First-principles data

According to r2SCAN+rVV10, Al₂TiS₄ [Pnma] has a cell volume per atom of 18.8 Å³ per atom.
According to r2SCAN+rVV10, Zn₂Sc₂S₅ [Cm] has a cell volume per atom of 20.3 Å³ per atom.
At the r2SCAN+U level, Al₂RuVO₆ [P-1] shows a cell volume per atom of 10.5 Å³ per atom.
At the r2SCAN+rVV10 level, CrSCl [I4₁/a] shows a cell volume per atom of 19.6 Å³ per atom.
According to r2SCAN+rVV10, SnIrS₄ [Pnma] has a cell volume per atom of 19.4 Å³ per atom.
At the r2SCAN+rVV10 level, Cs₂ErGaBr₆ [P2₁/c] shows a cell volume per atom of 36.8 Å³ per atom.
At the r²SCAN level, CaZn3S4 [Pmn21] shows a cell volume per atom of 20.6 Å³ per atom.
According to r2SCAN+U, ErMnO₃ [R3] has a cell volume per atom of 11.5 Å³ per atom. When ErMnO3 (P63cm) is measured, the volume is 12.32 Å³/atom (293 K, diffraction).
At the r2SCAN+U+rVV10 level, CrWF₇ [P2₁] shows a cell volume per atom of 13.2 Å³ per atom.
At the r²SCAN level, AlTa₃N₆ [R3] shows a cell volume per atom of 11.0 Å³ per atom.
According to r²SCAN, VO [P6₃/mmc] has a cell volume per atom of 9.8 Å³ per atom. Experimentally, VO (Fm-3m) has a volume of 8.57 Å³/atom (diffraction).
At the r²SCAN level, Sc₂Rh [I4/mmm] shows a cell volume per atom of 19.4 Å³ per atom.
According to r²SCAN, L12 TiCo₃ [Pm-3m] has a cell volume per atom of 11.5 Å³ per atom. In the lab, it shows a volume of 11.80 Å³/atom (diffraction).
According to r2SCAN+rVV10, Sb₂SiSe₇ [P2₁] has a cell volume per atom of 29.2 Å³ per atom.
According to r²SCAN, CuHf₂O₅ [Pc] has a cell volume per atom of 12.0 Å³ per atom.
At the r2SCAN+U level, Mn₃Fe₃Sc₄Ga₂O₁₈ [Cm] shows a cell volume per atom of 10.9 Å³ per atom.
At the r²SCAN level, ZnMoN₂ [P3m1] shows a cell volume per atom of 10.2 Å³ per atom.
According to r2SCAN+rVV10, CuPtMo₂S₆ [P2/m] has a cell volume per atom of 18.4 Å³ per atom.
At the r²SCAN level, SrMg₃In [P6₃mc] shows a cell volume per atom of 27.7 Å³ per atom.
At the r2SCAN+U level, CuMgV2O6 [P21/c] shows a cell volume per atom of 11.0 Å³ per atom.
At the r2SCAN+rVV10 level, Cr₂SiBi [P-1] shows a cell volume per atom of 17.7 Å³ per atom.
According to r²SCAN, Ga₂Ge₃N₄ [P1] has a cell volume per atom of 14.9 Å³ per atom.
According to r2SCAN+U, NiFeHfO₅ [P-1] has a cell volume per atom of 10.4 Å³ per atom.
According to r²SCAN, AgGeF₃ [P1] has a cell volume per atom of 14.5 Å³ per atom.
According to r²SCAN, In₂WN₂ [P-6m2] has a cell volume per atom of 15.4 Å³ per atom.
At the r²SCAN level, WTcSi [Pnma] shows a cell volume per atom of 14.2 Å³ per atom.
According to r²SCAN, SrMo₂O₆ [Fm-3m] has a cell volume per atom of 12.9 Å³ per atom.
At the r2SCAN+rVV10 level, SnWO₅ [P-1] shows a cell volume per atom of 12.1 Å³ per atom.
At the HSE level, CuCrO2 [R-3m] shows a cell volume per atom of 10.9 Å³ per atom. Experiment gives it a volume of 10.91 Å³/atom (diffraction).
At the r²SCAN level, Au₂ScRuO₆ [P2/m] shows a cell volume per atom of 12.9 Å³ per atom.
At the r²SCAN level, Fe₆CoPt [Pm-3] shows a cell volume per atom of 12.4 Å³ per atom.
According to HSE, KNaMoO₄ [P3m1] has a cell volume per atom of 16.9 Å³ per atom.